Calculated properties

[hybrid DFT (HSE06)] C16H12Cl2N4Zn [P-1]: computed direct gap Eg^dir = 3.11 eV, computed band gap with SOC = 3.08 eV
[hybrid DFT (HSE06)] FrKAt2 [R-3m]: computed direct gap Eg^dir = 3.76 eV, computed band gap with SOC = 2.84 eV, computed lowest direct energy gap with spin–orbit effects = 2.84 eV
[hybrid DFT (HSE06)] monoclinic Ca3Na2NpS6 [C2/m, No. 12]: computed direct gap Eg^dir = 2.93 eV
[hybrid DFT (HSE06)] CaAg2SnS4 [I222]: computed direct gap Eg^dir = 2.06 eV, computed band gap with SOC = 1.25 eV, computed lowest direct energy gap with spin–orbit effects = 2.06 eV
[hybrid DFT (HSE06)] triclinic C10H14N2O2S [P-1, No. 2]: computed direct gap Eg^dir = 4.78 eV, computed band gap with SOC = 4.77 eV
[hybrid DFT (HSE06)] C32H26F10N2O4 [P-1]: computed direct gap Eg^dir = 4.06 eV, computed band gap with SOC = 4.06 eV
[hybrid DFT (HSE06)] monoclinic AuBiCl6Rb [C2, No. 5]: computed direct gap Eg^dir = 1.83 eV, computed band gap with SOC = 1.70 eV
[hybrid DFT (HSE06)] Na3Y2UTe6 [C2/m]: computed direct gap Eg^dir = 1.35 eV
[hybrid DFT (HSE06)] wurtz-stannite CdGeLi2S4: computed direct gap Eg^dir = 3.46 eV, computed band gap with SOC = 3.45 eV; vs experimental value: optical gap 3.1 eV (at an unstated temperature, by diffuse reflectance), band gap 3.15 eV
[GW (G0W0 from r²SCAN)] MgFe2O4 [Cmcm]: computed direct gap Eg^dir = 2.05 eV, computed band gap with SOC = 2.05 eV, quasiparticle weight at the valence band maximum = 0.74, renormalisation factor Z at the conduction-band minimum = 0.65
[DFT (r2SCAN)] monoclinic HO4SeTl [P21/m, No. 11]: computed direct gap Eg^dir = 4.29 eV, computed band gap with SOC = 4.14 eV
[DFT (r2SCAN)] trigonal Ag6F8Pd [P-31m, No. 162]: computed direct gap Eg^dir = 0.73 eV
[hybrid DFT (HSE06)] monoclinic P4V [C2/c, No. 15]: computed direct gap Eg^dir = 1.26 eV
[hybrid DFT (HSE06)] monoclinic C6H14N2 [P21/c, No. 14]: computed direct gap Eg^dir = 5.91 eV, computed band gap with SOC = 5.89 eV
[hybrid DFT (HSE06)] Cs2HgPtCl6 [I4/mmm]: computed direct gap Eg^dir = 2.48 eV, computed band gap with SOC = 2.25 eV, computed lowest direct energy gap with spin–orbit effects = 2.30 eV
[hybrid DFT (HSE06)] triclinic Ca2HLiMn2O15Si5 [P-1, No. 2]: computed direct gap Eg^dir = 4.81 eV
[hybrid DFT (HSE06)] Cs4KI5 [I4/mmm]: computed direct gap Eg^dir = 4.89 eV, computed band gap with SOC = 4.55 eV, computed lowest direct energy gap with spin–orbit effects = 4.55 eV
[hybrid DFT (HSE06)] trigonal O9PaRb3U2 [P-3m1, No. 164]: computed direct gap Eg^dir = 3.90 eV
[hybrid DFT (HSE06)] monoclinic CaFN [C2/m, No. 12]: computed direct gap Eg^dir = 2.16 eV
[hybrid DFT (HSE06)] orthorhombic Al2Ba5S8 [Cmce, No. 64]: computed direct gap Eg^dir = 3.65 eV, computed band gap with SOC = 3.65 eV
[hybrid DFT (HSE06)] monoclinic Br5KPb2: computed direct gap Eg^dir = 4.06 eV, computed band gap with SOC = 3.30 eV, computed lowest direct energy gap with spin–orbit effects = 3.37 eV; vs experimental value: optical gap 3.46 eV (monoclinic, optical absorption edge), band gap 4.12 eV (monoclinic)
[hybrid DFT (HSE06)] cubic ordered Mg0.25Cd0.75Se [P-43m, No. 215]: computed direct gap Eg^dir = 2.04 eV, computed band gap with SOC = 1.90 eV, computed lowest direct energy gap with spin–orbit effects = 1.90 eV
[hybrid DFT (HSE06)] ReO2F3 [P21/c]: computed direct gap Eg^dir = 5.32 eV, computed band gap with SOC = 5.14 eV, computed lowest direct energy gap with spin–orbit effects = 5.19 eV
[hybrid DFT (HSE06)] trigonal Br6NiZr [P-31m, No. 162]: computed direct gap Eg^dir = 3.43 eV